PBEsol gives ScCu2InS4 [I-4] (+1.5% biaxial strain in the (100) plane) a lattice constant c of 11.27 Å, a density of 4.162 g/cm³, a mean distance to the nearest neighbour of 2.339 Å, a shortest distance from S to its first shell of neighbours of 2.295 Å, a longest distance from S to its first shell of neighbours of 2.479 Å and a strain normal to the (100) plane of -2.328 %.
PBE gives the Zr-Cu-Pb compound Zr₅CuPb₃ [P6₃/mcm] (-1% equibiaxial strain in (10-10)) a lattice constant c of 5.896 Å, a density of 9.655 g/cm³, a mean distance to the nearest neighbour of 2.848 Å, a shortest distance from Pb to its first shell of neighbours of 2.974 Å, a longest distance from Pb to its first shell of neighbours of 3.709 Å and a strain normal to the (10-10) plane of 0.645 %.
PBE gives rutile titanium(IV) oxide (-1.5% equibiaxial strain in (100)) a lattice constant c of 2.919 Å, a density of 4.201 g/cm³, a mean distance to the nearest neighbour of 1.945 Å, a shortest distance from O to its first shell of neighbours of 1.945 Å, a longest distance from O to its first shell of neighbours of 2.005 Å and a strain normal to the (100) plane of 1.835 %. In the lab, unstrained TiO2 (rutile, P42/mnm) shows a = 4.593, c = 2.961 Å and a density of 4.25 g/cm³ (synthetic).
PBEsol predicts that WN (tungsten mononitride) [P6₃mc] (+1.2% equibiaxial strain in (10-10)) has a lattice constant c of 6.493 Å, a density of 14.04 g/cm³, a mean distance to the nearest neighbour of 2.012 Å, a shortest distance from N to its first shell of neighbours of 2.012 Å, a longest distance from N to its first shell of neighbours of 2.078 Å and a strain normal to the (10-10) plane of -1.490 %. When unstrained WN (hexagonal, P-6m2) is measured, the density is 15940 kg/m³.
PBEsol gives CaLiSi (calcium lithium silicide) [P4/nmm] (remark: doubtful) a lattice constant c of 7.737 Å.
PBE gives Cu₂Te (dicopper telluride) [Imm2] (remark: doubtful) a lattice constant c of 4.429 Å.
PBE gives Cs2PbSnBr6 [P4/mmm] (+1.2% uniaxial strain along [100]) a lattice constant c of 11.89 Å, a density of 4.171 g/cm³, a mean distance to the nearest neighbour of 3.210 Å, a shortest distance from Sn to its first shell of neighbours of 2.933 Å, a longest distance from Sn to its first shell of neighbours of 3.015 Å and a mean transverse strain of -0.164 %.
PBEsol gives Pb2ZrTiO6 [P4mm] (-0.75% uniaxial strain along [100]) a lattice constant c of 8.463 Å, a density of 8.065 g/cm³, a mean distance to the nearest neighbour of 2.058 Å, a shortest distance from Zr to its first shell of neighbours of 1.955 Å, a longest distance from Zr to its first shell of neighbours of 2.052 Å and a mean transverse strain of 0.333 %.
PBEsol gives Al₄As₃Sb [R3m] (+1.2% equibiaxial strain in (10-10)) a lattice constant c of 40.68 Å, a density of 3.807 g/cm³, a mean distance to the nearest neighbour of 2.496 Å, a shortest distance from Sb to its first shell of neighbours of 2.590 Å, a longest distance from Sb to its first shell of neighbours of 2.673 Å and a strain normal to the (10-10) plane of -0.789 %.
PBEsol predicts that Pb2HfTiO6 [Amm2] (remark: doubtful) has a lattice constant c of 8.303 Å.
PBE gives AlCu [R-3m] (+1% biaxial strain in the (10-10) plane) a lattice constant c of 25.22 Å, a density of 5.317 g/cm³, a mean distance to the nearest neighbour of 2.576 Å, a shortest distance from Al to its first shell of neighbours of 2.577 Å, a longest distance from Al to its first shell of neighbours of 2.859 Å and a strain normal to the (10-10) plane of -1.163 %. Measurements on unstrained AlCu (body-centered orthorhombic) find a density of 5.13 g/cm³.
LDA predicts that MgCd₂Zn₃Se₆ (magnesium cadmium zinc selenide) [P31m] (+2.4% strain applied along the [1-100] axis) has a lattice constant c of 6.694 Å, a density of 5.273 g/cm³, a mean distance to the nearest neighbour of 2.455 Å, a shortest distance from Cd to its first shell of neighbours of 2.571 Å, a longest distance from Cd to its first shell of neighbours of 2.598 Å and a mean transverse strain of -0.799 %.
r2SCAN gives Hf₃ZrO₈ (hafnium zirconium oxide) [P-42m] (-3% strain applied along the [001] axis) a lattice constant c of 5.053 Å.
PBEsol gives Sr₂RuSnO₆ (strontium ruthenium tin oxide) [I4/m] (+4.5% strain applied along the [110] axis) a lattice constant c of 8.021 Å, a density of 6.285 g/cm³, a mean distance to the nearest neighbour of 2.112 Å, a shortest distance from Sn to its first shell of neighbours of 2.033 Å, a longest distance from Sn to its first shell of neighbours of 2.131 Å and a mean transverse strain of -1.011 %.
PBEsol gives BaYCuCoO5 [P4mm] (+2% uniaxial strain along [100]) a lattice constant c of 7.394 Å, a density of 6.563 g/cm³, a mean distance to the nearest neighbour of 2.040 Å, a shortest distance from Cu to its first shell of neighbours of 1.906 Å, a longest distance from Cu to its first shell of neighbours of 1.958 Å and a mean transverse strain of -0.649 %.
LDA gives NaAg2BiS4 [I-42m] (remark: doubtful) a lattice constant c of 10.44 Å.
PBE gives TiNbN₂ (titanium niobium nitride) [P4/mmm] (+1% strain applied along the [100] axis) a lattice constant c of 4.320 Å, a density of 6.822 g/cm³, a mean distance to the nearest neighbour of 2.160 Å, a shortest distance from Nb to its first shell of neighbours of 2.160 Å, a longest distance from Nb to its first shell of neighbours of 2.181 Å and a mean transverse strain of -0.336 %.
PBEsol predicts that Na₅NiSO₂ [P4/mmm] (-2% equibiaxial strain in (100)) has a lattice constant c of 7.833 Å, a density of 2.457 g/cm³, a mean distance to the nearest neighbour of 2.162 Å, a shortest distance from S to its first shell of neighbours of 2.955 Å, a longest distance from S to its first shell of neighbours of 3.203 Å and a strain normal to the (100) plane of 0.892 %. Measurements on unstrained Na5NiSO2 (P4/mmm) find a = 4.582, c = 8.141 Å (diffraction).
PBEsol predicts that Li₆CSe [P-6m2] (at p = 12 GPa) (remark: doubtful) has a lattice constant c of 6.771 Å.
PBEsol predicts that Sr₂HfTiO₆ (strontium hafnium titanium oxide) [I4/m] (+2.4% equibiaxial strain in (110)) has a lattice constant c of 8.235 Å, a density of 6.328 g/cm³, a mean distance to the nearest neighbour of 2.117 Å, a shortest distance from Hf to its first shell of neighbours of 2.045 Å, a longest distance from Hf to its first shell of neighbours of 2.098 Å and a strain normal to the (110) plane of -1.271 %.
PBEsol gives Tl3SbS3 [R3m] (+0.75% uniaxial strain along [11-20]) a lattice constant c of 7.345 Å, a density of 7.354 g/cm³, a mean distance to the nearest neighbour of 2.685 Å, a shortest distance from Sb to its first shell of neighbours of 2.456 Å, a longest distance from Sb to its first shell of neighbours of 2.458 Å and a mean transverse strain of -0.219 %. Experimentally, unstrained Tl3SbS3 (R3m) has a = 9.519, c = 7.364 Å (diffraction).
PBE gives HfSiC₂ [P6₃mc] (remark: doubtful) a lattice constant c of 10.85 Å.
PBE gives NiPtAsI [P3m1] (remark: doubtful) a lattice constant c of 6.409 Å.
PBEsol gives SnGeTe₂ [P4/mmm] (+1% equibiaxial strain in (100)) a lattice constant c of 6.184 Å, a density of 6.405 g/cm³, a mean distance to the nearest neighbour of 3.060 Å, a shortest distance from Sn to its first shell of neighbours of 3.060 Å, a longest distance from Sn to its first shell of neighbours of 3.092 Å and a strain normal to the (100) plane of -0.556 %.